LiBiCl4 (lithium bismuth chloride), 2D sheet
functional: r²SCAN
electron affinity (EA): 4.39 eV

Ga2AlN3 (gallium aluminum nitride) (space group Cm, No. 8), +0.75% biaxial strain in the (001) plane
functional: PBE
d_max from Al to its first coordination shell: 1.931 Å
out-of-plane strain normal to (001): -0.525 %

β-silicon tetrabromide, +1.5% uniaxial strain along [001], other dimensions held
functional: r2SCAN+D3(BJ)
harmonic mean of the directional hole effective masses: 2.370 m₀

Na3LiBr4 (space group P-43m)
functional: MACE-MPA-0 (machine-learned potential)
remark: without LO-TO splitting
highest-frequency Γ mode without LO–TO splitting: 256 cm⁻¹

Cu3TaSe2S2 (space group Cmm2, No. 35), +2% biaxial strain in the (001) plane
functional: PBE0
calculated smallest valence-to-conduction band gap at the same k-point: 3.845 eV

mercury telluride (HgTe) (space group P3_221, No. 154), at 0.5 GPa
functional: PET-MAD-S 1.6 (machine-learned potential)
average volume per atom: 32.3 Å³ per atom
experiment: HgTe (F-43m) at ambient pressure: volume 33.50 Å³/atom (diffraction)

Cd7S5Se2 (space group R3m, No. 160)
functional: PBE
average volume per atom: 27.2 Å³ per atom

TaRuN2 (tantalum ruthenium nitride) (space group P3m1, No. 156), at 10 GPa
functional: rSCAN
mean density of states in a window of roughly ±0.2 eV centred on EF: 0.679 states/eV per atom

NbWReS6, sheet, -0.5% uniaxial strain in its plane, at right angles to a shortest lattice vector
functional: LDA
calculated band gap: 1.26 eV

InAl2GaO6 (space group R3), +3% biaxial strain in the (0001) plane, other dimensions held
functional: PBE
electron effective mass: 0.26 m₀

InAlAsN (space group Pmm2, No. 25)
functional: PBE
remark: doubtful: the k-mesh, or the interpolation on it, may be too coarse
mean density of states in a window of roughly ±0.2 eV centred on EF: 0.273 states/eV per atom

Ti3V3Al2C4 (titanium vanadium aluminum carbide) (space group P3m1, No. 156)
functional: MACE-MPA-0 (machine-learned potential)
remark: without LO-TO splitting
highest-frequency Γ mode without LO–TO splitting: 681 cm⁻¹

GeSi4 (space group R3m, No. 160), +1.5% biaxial strain in the (0001) plane, other dimensions held
functional: GFN1-xTB (tight binding)
harmonic mean of the directional hole effective masses: 0.291 m₀
strain energy Es: 5.987 meV/atom
average in-plane normal stress (+ tensile, − compressive): 2.708 GPa

CdZnSSe (space group P3m1, No. 156)
functional: PBEsol
average volume per atom: 23.5 Å³ per atom

Sc2GaAlO6 (scandium gallium aluminum oxide) (space group P-6m2, No. 187), -2.4% biaxial strain in the (11-20) plane
functional: PBEsol
out-of-plane strain normal to (11-20): 2.499 %

RuBiFe2O6 (ruthenium bismuth iron oxide) (space group R3, No. 146)
functional: PET-OMat-S (machine-learned potential)
remark: without LO-TO splitting
highest-frequency Γ mode without LO–TO splitting: 547 cm⁻¹

PdFe intermetallic (space group Pm-3m, No. 221), on the lattice of CoFe
functional: AM05
net magnetization: 1.58 Bohr magnetons per atom
experiment: unstrained Fe0.5Pd0.5 (alloy, Fm-3m): saturation moment per atom 1.586 μB

Pb4SSeTe2 (space group Pmm2, No. 25)
functional: PBE
harmonic mean of the directional hole effective masses: 0.126 m₀

ScIn2GaO6 (scandium indium gallium oxide) (space group R3, No. 146), -3.6% biaxial strain in the (0001) plane, other dimensions held
functional: SevenNet-l3i5 (machine-learned potential)
remark: without LO-TO splitting
highest-frequency Γ mode without LO–TO splitting: 678 cm⁻¹

CsCl-type HfOs
functional: rSCAN
average volume per atom: 17.1 Å³ per atom
experiment: volume 16.99 Å³/atom (diffraction)

hafnium diselenide (HfSe2), 2D sheet
functional: revPBE
electron affinity (EA): 4.85 eV

cubic strontium titanate, +3% uniaxial strain along [111]
functional: rSCAN
electron effective mass: 0.62 m₀
experiment: SrTiO3 (Pm-3m): electron mass 1.8 mₑ (roughly, a density-of-states mass, at light doping, below 9 K, from the electronic specific heat, on Nb-doped single crystals)

InGa2P3 (indium gallium phosphide) (space group Cm, No. 8)
functional: PBEsol
electron effective mass: 0.18 m₀

Zr3Si3N8 (space group R3, No. 146), -0.5% uniaxial strain along [0001]
functional: PBE
electron effective mass: 0.96 m₀

Zr3HfO8 (zirconium hafnium oxide) (space group P4/mmm, No. 123), at 3 GPa
functional: r²SCAN
electron effective mass: 0.89 m₀

Ta2SiGe (space group Pmm2, No. 25), +0.5% uniaxial strain along [010]
functional: PET-OMAD-S (machine-learned potential)
average volume per atom: 16.0 Å³ per atom

InGaBi2 (space group R3m)
functional: LAK
mean density of states in a window of roughly ±0.2 eV centred on EF: 0.113 states/eV per atom

Al2GaBAs4 (space group P-42m), +2.4% biaxial strain in the (001) plane
functional: PBEsol
out-of-plane strain normal to (001): -2.121 %

CrMoN2 (space group R-3m)
functional: MACE-MPA-0 (machine-learned potential)
remark: not the ground state; doubtful: it relaxed to a cell whose proportions differ from the given one's by over 8%
K0: 220 GPa

vacancy-ordered double perovskite cesium hexachlorostannate, at 2 GPa
functional: r²SCAN
average volume per atom: 28.5 Å³ per atom
experiment: Cs2SnCl6 (Fm-3m) at ambient pressure: volume 30.77 Å³/atom (diffraction)

InScO3 (space group P63/mmc)
functional: GW (G0W0@PBE)
calculated smallest valence-to-conduction band gap at the same k-point: 3.319 eV

WMo7N8 (tungsten molybdenum nitride) (space group Cm, No. 8), -3% biaxial strain in the (010) plane
functional: r²SCAN
mean density of states in a window of roughly ±0.4 eV centred on EF: 0.350 states/eV per atom
strain energy Es: 37.82 meV/atom
average in-plane normal stress (+ tensile, − compressive): -19.88 GPa